Calculated properties

LAK gives cubic perovskite GeTiO3 (remark: doubtful) a directional harmonic mean hole mass ⟨1/mh*⟩⁻¹ of 1.520 mₑ.

r2SCAN meta-GGA gives ordered Cd0.25Zn0.75S0.5Te0.5 [Cmm2, No. 35] (uniaxial [001] strain of +1%) a directional harmonic mean hole mass ⟨1/mh*⟩⁻¹ of 0.288 mₑ, a ΔE vs. the undeformed cell of 0.254 meV per atom and a uniaxial stress (+ tensile, − compressive) of 0.394 GPa.

r2SCAN+D3(BJ) predicts that LaAgTa2O7 [I-4m2, No. 119] (uniaxial [110] strain of -2%) (remark: doubtful) has a directional harmonic mean hole mass ⟨1/mh*⟩⁻¹ of 4.640 mₑ.

WC predicts that KYZr2O6 [P4/mmm] (remark: doubtful) has a directional harmonic mean hole mass ⟨1/mh*⟩⁻¹ of 1.284 mₑ.

PBE+D3(BJ) predicts that InAl3N4 [Cm] (-1% uniaxial strain along [001]) (remark: doubtful) has a directional harmonic mean hole mass ⟨1/mh*⟩⁻¹ of 0.892 mₑ.

DFT (PBEsol) predicts that Sc5InN6 [C2/m, No. 12] has a directional harmonic mean hole mass ⟨1/mh*⟩⁻¹ of 0.524 mₑ, a G_VRH of 145.2 GPa, an E_Hill of 353.1 GPa, a Poisson's ratio (Voigt–Reuss–Hill average) of 0.216 and a polycrystalline longitudinal sound velocity of 8.819 km/s.

revPBE gives KTaO3 [Pm-3m, No. 221] (under biaxial strain of +0.8% in the (111) plane) (remark: doubtful) a directional harmonic mean hole mass ⟨1/mh*⟩⁻¹ of 1.527 mₑ.

DFT (PBE) gives LaLuO3 [P63/mmc, No. 194] a directional harmonic mean hole mass ⟨1/mh*⟩⁻¹ of 2.600 mₑ, a G_VRH of 59.17 GPa, an E_Hill of 154.2 GPa, an elastic constant C11 of 215.3 GPa and an elastic constant C12 of 110.1 GPa.

WC gives Li16Ta2As8O [R-3, No. 148] a directional harmonic mean hole mass ⟨1/mh*⟩⁻¹ of 0.918 mₑ.

TPSS predicts that CuCrS2 [R-3m, No. 166] has a directional harmonic mean hole mass ⟨1/mh*⟩⁻¹ of 0.514 mₑ and a maximum atom-resolved spin moment of 2.861 μB. When CuCrS2 (R3m) is measured, the ordered moment is 2.37 μB (for Cr, by neutron diffraction).

DFT-LDA gives Cd3Be3S5Se [P3m1, No. 156] a directional harmonic mean hole mass ⟨1/mh*⟩⁻¹ of 0.537 mₑ.

DFT (PBE) gives ordered W0.75Mo0.25O3 [Amm2, No. 38] (+2.4% uniaxial deformation along [010], cell otherwise fixed) (remark: doubtful) a directional harmonic mean hole mass ⟨1/mh*⟩⁻¹ of 1.714 mₑ.

LAK gives Hf3SiO8 [Immm] (-2.25% biaxial strain in the (100) plane, other dimensions held) a directional harmonic mean hole mass ⟨1/mh*⟩⁻¹ of 1.685 mₑ, a ΔE vs. the undeformed cell of 20.47 meV per atom and a mean in-plane normal stress in the tension-positive convention of -12.74 GPa.

PBE+D3(BJ) gives ordered Ge0.5Si0.5C [P-6m2, No. 187] (+1% uniaxial deformation along [0001], cell otherwise fixed) a directional harmonic mean hole mass ⟨1/mh*⟩⁻¹ of 0.526 mₑ.

GFN1-xTB (tight binding) gives 10H-SiC [P3m1, No. 156] a directional harmonic mean hole mass ⟨1/mh*⟩⁻¹ of 1.032 mₑ. When SiC (4H, P63mc) is measured, the hole mass is 1 m_e (300 K).

DFT-LDA gives Mg2ZnS2Se [Cm, No. 8] (remark: doubtful) a directional harmonic mean hole mass ⟨1/mh*⟩⁻¹ of 0.504 mₑ.

DFT-LDA predicts that H2SeO4 [P212121] (+1% uniaxial strain along [010]) (remark: doubtful) has a directional harmonic mean hole mass ⟨1/mh*⟩⁻¹ of 4.365 mₑ.

DFT (PBEsol) predicts that ordered Si0.25Ge0.75O2 [C2, No. 5] has a directional harmonic mean hole mass ⟨1/mh*⟩⁻¹ of 2.784 mₑ.

DFT-LDA predicts that α-PbO (remark: doubtful) has a directional harmonic mean hole mass ⟨1/mh*⟩⁻¹ of 0.417 mₑ.

DFT (PBEsol) predicts that ordered Sn0.2Si0.8C [R3m, No. 160] has a directional harmonic mean hole mass ⟨1/mh*⟩⁻¹ of 0.608 mₑ.

r2SCAN meta-GGA gives LaPbAlTiO6 [P42/mmc, No. 131] a directional harmonic mean hole mass ⟨1/mh*⟩⁻¹ of 0.895 mₑ.

PW91 gives wurtzite AlN (under +1.2% shear between [0001] and [11-20]) a directional harmonic mean hole mass ⟨1/mh*⟩⁻¹ of 0.690 mₑ, a ΔE vs. the undeformed cell of 0.550 meV per atom and a τ of 1.339 GPa.

DFT (PBEsol) gives ordered Ge0.5Si0.5O2 [C2, No. 5] (remark: doubtful) a directional harmonic mean hole mass ⟨1/mh*⟩⁻¹ of 4.481 mₑ.

DFT (PBEsol) gives ordered Hf0.5Zr0.25Ti0.25O2 [P2, No. 3] (+1.6% uniaxial deformation along [001], cell otherwise fixed) (remark: doubtful) a directional harmonic mean hole mass ⟨1/mh*⟩⁻¹ of 3.066 mₑ.